First-principles data

With r2SCAN, we obtain for tetragonal Ge1 Li1 P4 Tl1 Zn1 (I-4) a formation energy from the elements of -0.24 eV/atom.
Calculations on orthorhombic Hf1 O6 Pb2 (Pbcn) with HSE06 yield a formation energy from the elements of -1.69 eV/atom.
Calculations on orthorhombic BaSi2 (Pnma) with r2SCAN yield a formation energy from the elements of -0.45 eV/atom. In the lab, it shows a formation enthalpy of -140 kJ/mol (powder, Knudsen effusion vapour pressures).
Calculations on tetragonal C3 N1 Ta4 (I4/mmm) with r2SCAN yield a formation energy from the elements of -0.79 eV/atom.
With r2SCAN, we obtain for monoclinic Hf3 K1 S12 Sb2 Ta1 (P2) a formation energy from the elements of -1.27 eV/atom.
With r2SCAN, we obtain for orthorhombic Al1 Co1 Nb1 (Cmcm) a formation energy from the elements of -0.37 eV/atom.
With r2SCAN, we obtain for cubic Ga1 Mg1 Zr6 (Fm-3m) a formation energy from the elements of -0.15 eV/atom.
With r2SCAN, we obtain for triclinic La2 Ru2 Tm3 (P-1) a formation energy from the elements of -0.37 eV/atom.
Calculations on tetragonal Nb2 S1 (P4/nmm) with r2SCAN+D4 yield a formation energy from the elements of -0.79 eV/atom.
Calculations on Y2W2O7 (I41/a) with r2SCAN+U yield a formation energy from the elements of -2.94 eV/atom.
Calculations on hexagonal N2 Ti1 V2 Zn1 (P6_3/mmc) with r2SCAN yield a formation energy from the elements of -1.16 eV/atom.
With r2SCAN, we obtain for hexagonal C3 Sb1 Sc1 Zr3 (P6_3mc) a formation energy from the elements of -0.96 eV/atom.
Calculations on trigonal Hf2 Li1 S6 Sc1 (P-31m) with r2SCAN yield a formation energy from the elements of -1.88 eV/atom.
With r2SCAN, we obtain for tetragonal Hf4 K1 N1 O1 Rb1 Sb4 (P4/mmm) a formation energy from the elements of -1.20 eV/atom.
Calculations on monoclinic O8 Sr1 Ti1 V2 (C2/m) with r2SCAN yield a formation energy from the elements of -2.97 eV/atom.
With r2SCAN+rVV10, we obtain for monoclinic Cs2 Pd1 Te2 (C2/m) a formation energy from the elements of -0.98 eV/atom.
With r2SCAN, we obtain for Hf2SnN MAX phase (P63/mmc) a formation energy from the elements of -1.09 eV/atom.
Calculations on In12Sn5Te12 (I-43m) with PBEsol yield a formation energy from the elements of -0.20 eV/atom.
Calculations on triclinic Cu1 Hf3 Na5 O18 Te3 (P-1) with r2SCAN yield a formation energy from the elements of -2.12 eV/atom.
Calculations on orthorhombic Si1 Te2 (Ibam) with r2SCAN+rVV10 yield a formation energy from the elements of -0.05 eV/atom.
With r2SCAN, we obtain for tetragonal Cs1 Cu4 P2 Pd2 (P4/mmm) a formation energy from the elements of -0.28 eV/atom.
Calculations on hexagonal Mo2 Sc3 Si3 (P6_3/mcm) with r2SCAN yield a formation energy from the elements of -0.70 eV/atom.
With r2SCAN, we obtain for tetragonal Ge1 Na1 Se5 Sr5 (P-42m) a formation energy from the elements of -1.98 eV/atom.
With r2SCAN, we obtain for rhombohedral As2 Ge1 K1 Sc4 Te2 (R-3m) a formation energy from the elements of -1.31 eV/atom.